With PET-OMat-S (machine-learned potential), we obtain for Ni3Ag2IrCu9 (space group Cm) a ΔH_f of 0.16 eV atom⁻¹.

Measurements on BaFCl (P4/nmm) find a volume of 23.25 Å³/atom (diffraction). With DFT (LDA), we obtain for zhangpeishanite (BaFCl) a volume per atom of 21.7 Å³/atom.

With rVV10, we obtain for rhombohedral SrPb₂Br₆ (space group R-3m) a hole eff. mass (directional harmonic avg.) of 1.968 m_e, a shear modulus (VRH average) of 7.74 GPa, an E_Hill of 20.37 GPa, a C11 of 33.87 GPa and a C12 of 13.85 GPa.

With PET-MAD-S 1.6 (machine-learned potential), we obtain for NaLuRhSb (space group F-43m) a volume per atom of 19.1 Å³/atom.

Experiment gives unstrained Cu4O3 (I41/amd) a volume of 12.09 Å³/atom (diffraction). Calculations on paramelaconite (Cu₄O₃) ((110) biaxial strain, ε = -1.6%) with CHGNet 0.3.0 (machine-learned potential) yield a volume per atom of 12.3 Å³/atom.

With DFT-PBEsol, we obtain for triclinic MnGa₂S₂Se₂ (space group P1) a min. optical phonon freq. at Γ (imag. as negative) of 80.27 cm^-1.

With DFT-r2SCAN, we obtain for orthorhombic magnesium tetraboride (space group Pnma) (+3.6% (001) biaxial strain, out-of-plane dimension fixed) a strain energy per atom of 25.99 meV per atom and an average in-plane stress (σ_xx + σ_yy)/2 (tensile > 0) of 12.40 GPa.

Calculations on cubic AgCuF₃ (space group Pm-3m) with PBEsol+DMFT yield a maximum dynamically screened moment of a d shell in the paramagnetic state of 0.955 μ_B and a largest instantaneous d-electron local moment of 0.978 μ_B.

Calculations on trigonal dimanganese nitride (space group P-31m) with OFR2 yield a net magnetic moment μ of 1.45 μ_B/atom.

Calculations on tetragonal Ti₂CrZn (space group P4/mmm) with DFT-HSE06 yield a theoretical band gap E_g of 0.00 eV.

Calculations on trigonal NbPt₄S₆Se₄ (space group P3m1) (+2.4% [11-20] uniaxial strain, lateral dimensions fixed) with DFT-HSE06 yield a D(E) averaged from about 0.4 eV below to about 0.4 eV above E_F of 0.131 states/eV per atom.

Calculations on Y2Mo2O7 (space group Fd-3m) (+1% biaxial strain in the (001) plane) with DFT-HSE06 yield a theoretical band gap E_g of 0.00 eV.

Calculations on tetragonal CrMoO₆ (space group P4/mmm) (under 2.5 GPa) with DFT (LDA) yield a D(E) averaged from about 0.2 eV below to about 0.2 eV above E_F of 0.480 states/eV per atom.

Calculations on rhombohedral Ge₂Si₃C₂ (space group R3m) (under 4.5 GPa) with N12 yield a D(E) averaged from about 0.4 eV below to about 0.4 eV above E_F of 0.147 states/eV per atom.

With HSE06+D3, we obtain for triclinic C₈H₂₆Al₂N₄ (space group P-1) ((001) biaxial strain, ε = -1%) a theoretical smallest direct gap of 5.135 eV.

With DFT-PBEsol, we obtain for rhombohedral HfWTi₃C₅ (space group R3m) (under 2 GPa) a D(E) averaged from about 0.2 eV below to about 0.2 eV above E_F of 0.254 states/eV per atom.